Simulation summary

crystal, symmetry, case, theory, remark, result, measured
Sr2Si5N8, "Pmn2_1, orthorhombic", -, PBE+D3, -, formation energy from the elements -1.3 eV atom⁻¹, -
hübnerite (MnWO4), -, -, DFT-HSE06, -, length of lattice vector a 4.825 angstrom; unit cell dimension b 5.789 angstrom; cell length c 4.981 angstrom; unit-cell angle β 91.14 deg, "a = 4.824, b = 5.75, c = 4.99 Å (on the paper's own axes)"
Ba3Dy2P4S16, "Pbcn, orthorhombic", -, DFT-PBEsol, -, formation energy from the elements -1.2 eV atom⁻¹, -
pyrochlore AgSbO3, -, on the r2SCAN structure, PBE0, -, "computed smallest direct band-gap energy E_g,dir 2.84 eV", "optical gap = 2.3 eV (at room temperature, by spectroscopic ellipsometry, on a polished pressed pellet)"
C15 ZrFe2, "Fd-3m, cubic", -, HSEsol, -, mean atomic volume 15 A^3/atom, volume = 14.83 Å³/atom (diffraction)
PbO, "P4/nmm, tetragonal", -, DFT-PBEsol, "of the electrons alone, at long wavelengths", index of refraction 2.55; optical anisotropy Δn 0.103, "refractive index = 2.66 (litharge, at 589 nm, single listed value), size of the birefringence = 0.13 (litharge, at 671 nm, ordinary minus extraordinary index, Li light)"
RbBiGeS4, "P2_1/c, monoclinic", -, "r²SCAN+rVV10, corrected for spin-orbit coupling", -, "computed smallest direct band-gap energy E_g,dir 1.85 eV", -
SrMgF4, "P2_1, monoclinic", -, rev-vdW-DF2, -, mean atomic volume 13 A^3/atom, "volume = 13.20 Å³/atom (150 K, diffraction)"
spinel ZnCr2S4, "Fd-3m, cubic", -, SCAN, -, net magnetization 0.9 μ_B/atom, "saturation moment per atom = 0.8571 μB (single crystal, in a saturating field, 1.5 K, pulsed-field magnetisation)"
La2O2Te, "I4/mmm, tetragonal", -, r²SCAN0, -, mean atomic volume 22 A^3/atom, volume = 22.26 Å³/atom (diffraction)
K2WO4, C2/m, -, PBE0, -, computed E_gap 6.9 eV, -
C40 VSi2, P6422, -, DFT-r2SCAN, -, mean atomic volume 12 A^3/atom, volume = 12.82 Å³/atom (diffraction)
Li2ZnGe, "F-43m, cubic", on the r2SCAN structure, LC-ωPBE, -, "computed smallest direct band-gap energy E_g,dir 5.25 eV", -
zircon-type YCrO4, -, -, DFT-HSE06, -, "computed smallest direct band-gap energy E_g,dir 2.32 eV", -
AlB2-type ScB2, -, -, r²SCAN0, -, mean atomic volume 10 A^3/atom, volume = 10.08 Å³/atom (diffraction)
ThS, "Fm-3m, cubic", -, DFT-HSE06, -, mean atomic volume 23 A^3/atom, volume = 22.80 Å³/atom (diffraction)
In2Te3, Imm2, -, DFT-PBEsol, -, mean atomic volume 35 A^3/atom, In2Te3 (F-43m): volume = 35.18 Å³/atom (diffraction)
antifluorite Be2C, -, -, r²SCAN+D4, -, elastic stiffness constant C33 612 GPa; elastic stiffness constant C44 216 GPa; elastic stiffness constant C66 216 GPa, -
Pb4Ga4GeS12, "P-42_1c, tetragonal", -, DFT-HSE06, -, formation energy from the elements -0.7 eV atom⁻¹, -
LuMnO3, P63cm, -, vdW-DF-cx, -, length of lattice vector a 5.968 angstrom; cell length c 11.414 angstrom, "a = 6.038, c = 11.361 Å (293 K, diffraction)"
Ca3Cr2Si3O12 garnet, -, -, BLYP, -, mean atomic volume 11 A^3/atom, volume = 10.79 Å³/atom (diffraction)
rock salt PbTe, "Fm-3m, cubic", -, "HSE06, corrected for spin-orbit coupling", -, "computed smallest direct band-gap energy E_g,dir 0.22 eV", "smallest direct gap = 0.32 eV (rocksalt, 300 K, direct)"
downeyite (SeO2), -, -, LAK, -, mean atomic volume 15 A^3/atom, "volume = 14.65 Å³/atom (173 K, diffraction)"
pyrite-type OsS2, "Pa-3, cubic", -, optB88-vdW, -, computed E_gap 0.0 eV, "optical gap = 2.0 eV (300 K, direct)"
BaCuSF, "P4/nmm, tetragonal", -, rev-vdW-DF2, -, mean atomic volume 19 A^3/atom, -
Zn2PN3, Cmc21, on the r2SCAN structure, DFT-HSE06, -, computed E_gap 4.2 eV, "band gap = 3.7 eV (powder, diffuse reflectance)"
NaSb, "P2_1/c, monoclinic", -, "r²SCAN+rVV10, corrected for spin-orbit coupling", -, formation energy from the elements -0.4 eV atom⁻¹, formation enthalpy = -66.2 kJ/mol
rock salt YbTe, -, -, optB86b-vdW, -, length of lattice vector a 6.221 angstrom, "a = 6.361 Å (NaCl type, 298 K)"
cubic Laves phase LuAl2, Fd-3m, -, r²SCAN+D3, -, length of lattice vector a 7.662 angstrom, a = 7.742 Å (Cu2Mg type)
Mg48Si34O85(OH)62, "Pm, monoclinic", -, PBE0, -, mean atomic volume 10 A^3/atom, -
Ni, Fm-3m, -, DFT-r2SCAN, -, mean atomic volume 11 A^3/atom, "volume = 10.94 Å³/atom (293 K, diffraction)"
TbFeO3, Pnma, -, PBE+D3, -, formation energy from the elements -2.5 eV atom⁻¹, "formation enthalpy = -1372 kJ/mol (298.15 K, solid-state electrochemical cells and DSC)"